compound; symmetry; system; theory; remark; average volume per atom [Å^3/atom]; lab value
SrLaAg₂Sb₂; P3̄m1; -; revTPSS; -; 27.0; -
Y2ScMg; P4mm; -; DFT-LDA; -; 25.7; -
BaZnO₂ (barium zincate); P3₁21; uniaxial strain ∥ [0001]: -2.4%; r2SCAN+SOC; -; 16.6; unstrained BaZnO2 (P3121): volume 16.84 Å³/atom (diffraction)
SrCu₂O₂; I4₁/amd; uniaxial strain ∥ [001]: +2%; rigid-ion Morse (force field); doubtful: it relaxed to a cell whose proportions differ from the given one's by over 8%; 13.7; -
Al₄P₂AsSb; Amm2; -1.5% (001) biaxial strain; rSCAN; -; 22.7; -
PdIrGe; P6₃mc; -; PET-OMat-S (machine-learned potential); -; 15.5; -
CaLaRhCo; Amm2; -; DFT (PBEsol); -; 22.6; -
Rb₂SnBrI₃; Immm; -; DFT-LDA; -; 43.4; -
rhombohedral perovskite potassium niobium oxide; -; uniaxial strain ∥ [11̄00]: -1.5%; DFT (PBEsol); -; 12.8; unstrained KNbO3 (P4mm): volume 12.98 Å³/atom (diffraction)
Sn₂Ge₃C; P3m1; -; MACE-MPA-0 (machine-learned potential); -; 22.7; -
RbIn₄I₅; I4/m; +2.25% (001) biaxial strain; DFT (PBEsol); -; 42.9; -
ordered Sn₀.₂₅Si₀.₇₅; Pmmn; -1.5% (010) biaxial strain; DFT (PBEsol); -; 22.8; -
Ag₂HgGeS₂Te₂; Fmm2; -; BEEF-vdW; -; 29.7; -
LiTcF6; Fm-3m; -; SevenNet-0 (machine-learned potential); -; 15.2; -
Al₇As₆Sb; R3m; -; r2SCAN meta-GGA; -; 23.8; -
BaAl2S4; I422; -; DFT (PBEsol); -; 24.7; -
BaGa; R3̄m; uniaxial strain ∥ [112̄0]: -3%; DFT (PBEsol); -; 36.6; -
FeCoAl₂; Fm3̄m; under 5 GPa pressure; DFT-LDA; -; 10.8; -
MgAg2SiS4; P-42m; -; r2SCAN+rVV10; -; 21.4; -
A15 Ta₃Au; -; -0.5% (001) biaxial strain; DFT (PBEsol); -; 17.2; unstrained Ta3Au (Pm-3n): volume 17.78 Å³/atom (diffraction)
Cd₇S₅Te₂; R3m; -; Stillinger-Weber (force field); -; 27.2; -
CdI2-type nickel dioxide; -; uniaxial strain ∥ [11̄00]: -0.8%; vdW-DF2; doubtful: it relaxed to a cell whose proportions differ from the given one's by over 8%; 10.6; -
ilmenite-type cadmium metagermanate; -; -; PBEsol+D3(BJ); -; 11.3; CdGeO3 (C2/c): volume 12.98 Å³/atom (diffraction)
LiSrAs; P6₃/mmc; -; DFT (PBEsol); -; 23.1; LiSrAs (Pnma): volume 23.13 Å³/atom (295 K, diffraction)
Sr₂Cu₂HgO₂Se₂; I4/mmm; -; r2SCAN meta-GGA; -; 18.8; -
Pb₆ZnTe₇; I4/mmm; -; MACE-MPA-0 (machine-learned potential); -; 34.3; -
Pt₂B; Fm3̄m; -; MS-B86bl; -; 12.7; -
BaMg₂PtSi; I4mm; -; HSE06 hybrid DFT; -; 23.5; -
BeZn₃Te₄; I4̄2m; -2% (001) biaxial strain; DFT (PBEsol); -; 25.8; -
Hf3ZrS8; P-3m1; -; BEEF-vdW; -; 24.3; -
BaZnGe; P6₃/mmc; -; HISS; -; 27.7; volume 27.68 Å³/atom (diffraction)
Sc6Sn2O; Fm-3m; -; LAK; -; 20.7; -